Within LDA (VWN), Ir$_{4}$LiMgSn$_{4}$ (Pmm2) (1/1 superlattice) is found to have a calculated E$_{g}$ of 0.00 eV.
F$_{2}$RbTl (Pmmn) (2/2 superlattice) was studied in r2SCAN+rVV10, where its crystal density equals 6.123 g cm⁻³, its average nearest-neighbor distance ⟨d$_{NN}$⟩ equals 2.565 Å, its lattice constant a equals 3.742 Å, its cell length b equals 3.910 Å, its unit-cell edge length c equals 12.15 Å and its average distance d$_{avg}$ from Tl to the 5 nearest atoms equals 2.699 Å.
Measurements on LuCuSi (P63/mmc) find a volume of 17.33 Å³/atom (diffraction). Within r2SCAN, LuCuSi (P63/mmc) is found to have a cell volume per atom of 17.4 Å³ per atom.
B$_{4}$HfZr (P6/mmm) (2/2 superlattice) was studied in LDA, where its mean density of states in a window of roughly ±0.4 eV centred on E$_{F}$ equals 0.098 states/eV per atom.
Within HSE06, Sr2Cu2AlGaN2 (P4mm) (1 + 1 superlattice) is found to have a calculated E$_{g}$ of 0.00 eV.
Within r2SCAN, Fe$_{6}$MoW (C2/m) (2/2 superlattice) (remark: doubtful) is found to have a cell volume per atom of 12.6 Å³ per atom.
C15 Cr$_{2}$Nb was studied in revTPSS, where its mean density of states in a window of roughly ±0.4 eV centred on E$_{F}$ equals 1.099 states/eV per atom.
Within vdW-DF-cx, Ir$_{2}$La$_{2}$Zn (Immm) is found to have a mean density of states in a window of roughly ±0.4 eV centred on E$_{F}$ of 0.635 states/eV per atom.
Within HSE06, BaBiHMg (P4/nmm) is found to have a cell volume per atom of 26.5 Å³ per atom.
Within HSE06, K$_{6}$OSe$_{2}$ (P$\bar{3}$m1) is found to have a strong-absorption edge at α = 10 × 10⁴ cm⁻¹ of 3.786 eV, a R(589 nm) of 10.05 %, an index of refraction at 589 nm of 1.928, an extinction coefficient k at 589 nm of 0.000, an index of refraction at 193 nm of 2.098 and an extinction coefficient k at 193 nm of 1.583.
Al$_{2}$CoSc$_{4}$Zn (R$\bar{3}$m) was studied in PBEsol, where its calculated E$_{g}$ equals 0.00 eV.
Within PET-OMat-S (machine-learned potential), CsNaP$_{2}$Zn$_{2}$ (P4mm) is found to have a cell volume per atom of 25.1 Å³ per atom.
HfNiPdZn (F$\bar{4}$3m) was studied in WC (remark: doubtful: it includes the strain energy of another functional's geometry), where its E$_{f}$ equals -0.53 eV per atom.
WMoAs2Br2 (P3m1) was studied in SevenNet-0+D3(BJ) (machine-learned potential) (remark: doubtful: it relaxed to a cell whose proportions differ from the given one's by over 8%), where its E$_{f}$ equals -0.30 eV per atom.
BaCaMg4Sb4 (Cmmm) (1 + 1 superlattice) was studied in r2SCAN+D3(BJ), where its cell volume per atom equals 28.9 Å³ per atom.
SeTeZr$_{2}$ (Pmc2$_{1}$) (1/1 superlattice) was studied in HSE06 (remark: doubtful: it includes the strain energy of another functional's geometry), where its E$_{f}$ equals -1.20 eV per atom.
Within PBEsol, CdPb$_{2}$S$_{4}$Sn (P2/m) is found to have a cell volume per atom of 23.6 Å³ per atom.
FeLaSn$_{2}$Ta (Cmmm) (2/2 superlattice) was studied in PBEsol+DMFT, where its largest long-lived d-shell local moment in the paramagnetic state equals 2.277 Bohr magnetons and its highest instantaneous on-site magnetic moment of the d electrons equals 2.588 Bohr magnetons.
Within LDA, NbRuIrCu (Pmmm) (remark: doubtful: it includes the strain energy of another functional's geometry) is found to have an E$_{f}$ of -0.20 eV per atom.
Within PBEsol+DMFT, Mg2RuIrZn2 (Amm2) (1 + 1 superlattice) is found to have a largest long-lived d-shell local moment in the paramagnetic state of 0.337 Bohr magnetons, a highest instantaneous on-site magnetic moment of the d electrons of 1.388 Bohr magnetons and an effective mass enhancement of 1.347.
Cr2Ru2Fe2InGa (P-4m2) (1 + 1 superlattice) was studied in LDA, where its total magnetic moment per atom equals 0.27 μB per atom.
In experiments on O2Ti (anatase, I41/amd), the electron mass is 1 m_e (single crystal). O$_{2}$Ti (I4$_{1}$/amd) was studied in GLLB-SC, where its average electron effective mass equals 1.16 mₑ.
InN$_{2}$Sc (P$\bar{4}$m2) (1/1 superlattice) was studied in TPSS, where its average electron effective mass equals 0.25 mₑ.
As measured, CV2 (phase not stated) has a formation enthalpy of -147.5 kJ/mol (298 K). CV$_{2}$ (P$\bar{3}$m1) was studied in PET-MAD-S 1.6 (machine-learned potential), where its E$_{f}$ equals -0.60 eV per atom.
Within r2SCAN, AgIr$_{2}$Mo$_{2}$PtW$_{2}$ (Pm) (2/2 superlattice) is found to have a cell volume per atom of 15.2 Å³ per atom.
Within SG4, AlNbZr (P4/nmm) is found to have a mean density of states in a window of roughly ±0.4 eV centred on E$_{F}$ of 0.853 states/eV per atom.
Measurements on GaP (zincblende, F-43m) find a shear modulus of 58 GPa (isotropic polycrystal average) and a Young's modulus of 142.9 GPa (isotropic polycrystal average). Within HSE06, wurtzite GaP (P6$_{3}$mc) is found to have a VRH shear modulus G of 57.09 GPa, a VRH Young's modulus of 141.1 GPa, an elastic constant C$_{11}$ of 172.7 GPa, an elastic constant C$_{12}$ of 55.27 GPa, an elastic constant C$_{13}$ of 36.90 GPa and an elastic constant C$_{33}$ of 196.8 GPa.
BaLa$_{2}$N$_{2}$O$_{2}$Sr (R3m) (2/2 superlattice) was studied in MACE-MPA-0+D3(BJ) (machine-learned potential), where its E$_{f}$ equals -2.15 eV per atom.
Experimentally, Co2MnSi (Fm-3m) has an ordered moment of 3.6 μB (L21, for Mn). Experimentally, Co2MnSi (phase not stated) has a magnetic anisotropy constant of 0.009 MJ/m³ (cubic anisotropy, magnitude only, in-plane easy axis [110], (001) epitaxial annealed film, Brillouin light scattering). Within LDA, Heusler Co$_{2}$MnSi is found to have a mean density of states in a window of roughly ±0.4 eV centred on E$_{F}$ of 0.511 states/eV per atom, a spin polarization around the Fermi energy of 17.11 %, a maximum local spin moment of 2.851 Bohr magnetons, a MAE per atom (> 0 for easy axis) of 0.000 meV/atom, a volumetric magnetocrystalline anisotropy K$_{mc}$ (positive for easy axis, negative for easy plane) of 0.000 MJ/m³ and a m$_{L}$ (most magnetic element) of 0.016 Bohr magnetons.
Au$_{2}$Hf$_{3}$Ti$_{3}$ (Pmmm) (1/1 superlattice) was studied in PET-OMat-S (machine-learned potential), where its VRH shear modulus G equals 49.30 GPa, its VRH Young's modulus equals 129.9 GPa, its ν$_{VRH}$ equals 0.317, its polycrystalline longitudinal sound velocity equals 3.976 km/s, its transverse wave speed c$_{T}$ in a polycrystalline solid equals 2.057 km/s and its Debye temperature derived from elastic moduli equals 256.4 K.
Within PET-OMat-S (machine-learned potential), Sr3Ca3SeTeS4 (C2) (2 + 2 superlattice) is found to have a VRH shear modulus G of 30.58 GPa, a VRH Young's modulus of 75.18 GPa, a ν$_{VRH}$ of 0.229, a polycrystalline longitudinal sound velocity of 4.928 km/s, a transverse wave speed c$_{T}$ in a polycrystalline solid of 2.921 km/s and a Debye temperature derived from elastic moduli of 318.3 K.
Within PBEsol, Bi$_{2}$Cl$_{2}$O$_{4}$PbSn (Amm2) is found to have a cell volume per atom of 18.6 Å³ per atom.